Calculated properties

tetragonal ordered In0.25Al0.75P (space group No. 115)
functional: DFT-r2SCAN
remark: doubtful
conduction-band effective mass: 0.33 m_e

monoclinic Ag3Au4Mn2 (space group No. 12)
functional: DFT-r2SCAN
V/N: 16.9 Å³/atom

trigonal Al2Ta4CN (space group No. 162)
functional: PET-OMat-S (machine-learned potential)
V/N: 14.3 Å³/atom

triclinic Al5Ir2NiCo2 (space group No. 2), P-1 ordering
functional: MACE-MPA-0 (machine-learned potential)
E_f: -0.74 eV/atom

La4Se3 (space group R-3m)
functional: rev-vdW-DF2
remark: without LO-TO splitting
highest Γ-point phonon frequency: 187 1/cm

monoclinic NiPdCoFe (space group No. 10)
functional: SevenNet-l3i5 (machine-learned potential)
remark: without LO-TO splitting
highest Γ-point phonon frequency: 296 1/cm

trigonal NiPt2Hf3Ge3 (space group No. 156)
functional: DFT-r2SCAN
computed minimum direct energy gap: 1.487 eV

tetragonal AgYLa2 (space group No. 139)
functional: PET-OMat-S (machine-learned potential)
remark: without LO-TO splitting
highest Γ-point phonon frequency: 121 1/cm

cubic InFeMnV (space group No. 216), lattice fixed to that of VMnFeAl
functional: DFT (LDA)
D(E) averaged from about 0.2 eV below to about 0.2 eV above EF: 0.880 states/eV per atom
mean carrier speed at the Fermi energy: 1.818 10⁵ m/s
spin polarization around the Fermi energy: -36.35 %
maximum local spin moment: 0.438 μB

trigonal Al3Y9SO2 (space group No. 164)
functional: DFT-HSE06
computed band gap: 0.00 eV

hexagonal Bi2Hf6As (space group No. 189), lattice fixed to that of Hf6Sb2As
functional: PET-OMat-S (machine-learned potential)
C44: 68.99 GPa
VRH Poisson's ratio: 0.368
polycrystalline P-wave velocity: 3.622 km/s
polycrystalline transverse sound velocity: 1.654 km/s
Debye temperature derived from elastic moduli: 200.9 K

tetragonal Ca4Zn2N2BiSb (space group No. 123), P4/mmm ordering, 0% unlike pairs
functional: DFT (LDA)
D(E) averaged from about 0.4 eV below to about 0.4 eV above EF: 0.126 states/eV per atom

alpha-NbO2, (001) in-plane biaxial strain of -1%
functional: DFT-HSE06
lowest zone-centre optic mode frequency (negative when imaginary): 73.13 1/cm

trigonal ZnCa2O3 (space group No. 164)
functional: GW (G0W0 from r2SCAN)
computed minimum direct energy gap: 5.224 eV

orthorhombic Ti2CaO4 (space group No. 63), (001) in-plane biaxial strain of +1%
functional: DFT-PBEsol
V/N: 10.7 Å³/atom
experiment: unstrained Ti2CaO4 (Cmcm): volume = 10.87 Å³/atom (diffraction)

NiAl7 (space group I4/mmm)
functional: DFT-HSE06
remark: doubtful
D(E) averaged from about 0.2 eV below to about 0.2 eV above EF: 0.269 states/eV per atom